DFT results

SrLuNiH5 (P21/m)
functional: r2SCAN
bulk modulus: 69 GPa

trigonal Bi₂CaMg₂ (#164)
functional: r2SCAN+rVV10
bulk modulus: 40 GPa
experiment: bulk modulus 37 GPa (synchrotron XRD in a diamond anvil cell)

tetragonal Cu₄GeLi₂Si (#123)
functional: r2SCAN
bulk modulus: 108 GPa

tetragonal B₂BeS₄ (#82)
functional: PBEsol
bulk modulus: 95 GPa

monoclinic BiO₆Rh₃ (#12)
functional: r2SCAN
bulk modulus: 133 GPa

monoclinic O₇P₂V₂ (#14)
functional: r2SCAN+U
bulk modulus: 120 GPa

PbBrF (P4/nmm)
functional: r2SCAN
bulk modulus: 39 GPa

double perovskite Ba₂MgO₆U
functional: r2SCAN
bulk modulus: 116 GPa

hexagonal Ag₃Sn (#194)
functional: r2SCAN+rVV10
bulk modulus: 96 GPa

Hf2Nb (P-3m1)
functional: r2SCAN
bulk modulus: 123 GPa

Nb5C4N (P-6m2)
functional: r2SCAN
bulk modulus: 313 GPa

orthorhombic As₂S₂Se (#31)
functional: r2SCAN+rVV10
bulk modulus: 19 GPa

hexagonal Al₂Fe₃Gd (#191)
functional: r2SCAN
bulk modulus: 106 GPa

tetragonal Al₄CaLiZn₃ (#123)
functional: PBEsol
bulk modulus: 67 GPa

tetragonal MgRb₂SnTe₄ (#121)
functional: r2SCAN+rVV10
bulk modulus: 20 GPa

tetragonal MgSb₂Zr₅ (#115)
functional: r2SCAN+rVV10
bulk modulus: 100 GPa